First-principles data

## willemite-II Si3N4 in I-43d, cubic, +1.5% biaxial strain in the (001) plane
PBEsol results
volume: 9.7 Å³ per atom
lab value: unstrained Si3N4 (P63/m): volume 10.40 Å³/atom (295 K, diffraction)

## La3Sb2Te in P-3m1
AM05 results
density of states within about 0.2 eV of the Fermi level: 0.370 states/eV per atom

## PdCoPt2 in P4/mmm, tetragonal
PBEsol results
orbital moment of the most magnetic element: 0.114 μB

## Ag8Ni in I4/mmm, tetragonal
HSE06 results
density of states within about 0.2 eV of the Fermi level: 0.250 states/eV per atom
shear modulus (Hill average): 31.17 GPa
Young's modulus (Hill average): 84.36 GPa
elastic constant C11: 141.7 GPa
elastic constant C12: 56.31 GPa
elastic constant C13: 87.98 GPa